According to PBEsol+D3(BJ), Ga₂AsI (Cm, no. 8) (remark: doubtful: it includes the strain energy of another functional's geometry) has a formation energy of -0.22 eV per atom.
According to DFT-r2SCAN, NaCrSe₂ (R3̄m, no. 166) has a formation energy of -1.10 eV per atom.
According to WC, RhAl3 (Pm-3m) (remark: doubtful: it includes the strain energy of another functional's geometry) has a formation energy of -0.49 eV per atom.
According to MACE-MPA-0 (machine-learned potential), ordered W₀.₅Mo₀.₅B (I4̄m2, no. 119) has a formation energy of -0.45 eV per atom.
At the MACE-MPA-0 (machine-learned potential) level, FeNiB (Ima2, no. 46) shows a formation energy of -0.25 eV per atom.
According to PET-OMat-S (machine-learned potential), AuInSeTe (R3m, no. 160) has a formation energy of -0.26 eV per atom.
At the PET-OMat-S (machine-learned potential) level, a 2D slab of NbSnSe₂Te₂ (P2/m, no. 10) (1 layer thick) (remark: doubtful: it includes the strain energy of another functional's geometry) shows a formation energy of -0.37 eV per atom.
According to PBE+D3(BJ), a 2D slab of W₃S₅Se (Cm, no. 8) (1 layer thick) has a formation energy of -0.80 eV per atom.
According to PET-OMAD-S (machine-learned potential), LiPd₂Sn (Fm3̄m, no. 225) has a formation energy of -0.67 eV per atom.
At the DFT (LDA) level, Ag3CrO4Cl (P4/nmm) shows a formation energy of -1.10 eV per atom.
According to AM05, Nb5VSn2 (P-4m2) has a formation energy of -0.19 eV per atom.
At the RPBE level, In4Te3S (Pm) (remark: doubtful: it includes the strain energy of another functional's geometry) shows a formation energy of -0.37 eV per atom.
According to DFT-PBE, Zr2SnPbH6 (Amm2) has a formation energy of -0.15 eV per atom.
At the PET-OMat-S (machine-learned potential) level, low-temperature LaIr₂Si₂ shows a formation energy of -1.05 eV per atom.
At the DFT (LDA) level, MoAsI (R3m, no. 160) (remark: doubtful: it includes the strain energy of another functional's geometry) shows a formation energy of -0.15 eV per atom.
At the SevenNet-0+D3(BJ) (machine-learned potential) level, BeHg₃Zn₂S₆ (Cm, no. 8) shows a formation energy of -0.49 eV per atom.
According to rev-vdW-DF2, W₂MoGe₂Si₄ (Fmm2, no. 42) (remark: doubtful: it includes the strain energy of another functional's geometry) has a formation energy of -0.14 eV per atom.
According to PBE+D3(BJ), Si₂CGe (Pmn2₁, no. 31) (remark: doubtful: it includes the strain energy of another functional's geometry) has a formation energy of 0.15 eV per atom.
According to PET-OMat-S (machine-learned potential), a sheet of Fe2SSe (P21/m) (1 layer) (remark: doubtful: it includes the strain energy of another functional's geometry) has a formation energy of -0.40 eV per atom.
At the DFT-PBEsol level, W₃GeSi₅ (Imm2, no. 44) (remark: doubtful: it includes the strain energy of another functional's geometry) shows a formation energy of -0.36 eV per atom.
As measured, Ti2N (P42/mnm) has a formation enthalpy of -397.4 kJ/mol (handbook value quoted as experimental). At the PET-MAD-S 1.6 (machine-learned potential) level, dititanium nitride (Ti₂N) (R3̄m, no. 166) shows a formation energy of -1.43 eV per atom.
According to PET-MAD-S 1.6+D3(BJ) (machine-learned potential), ordered Sn₀.₁Ge₀.₁Si₀.₈C (Pm, no. 6) has a formation energy of -0.12 eV per atom.
According to MACE-MPA-0 (machine-learned potential), a 2D slab of Sn₂GeBi₃Sb₃Se₁₂ has a formation energy of -0.33 eV per atom.
At the revPBE level, SnPbGe₆Te₈ (Cm, no. 8) (remark: doubtful: it includes the strain energy of another functional's geometry) shows a formation energy of -0.14 eV per atom.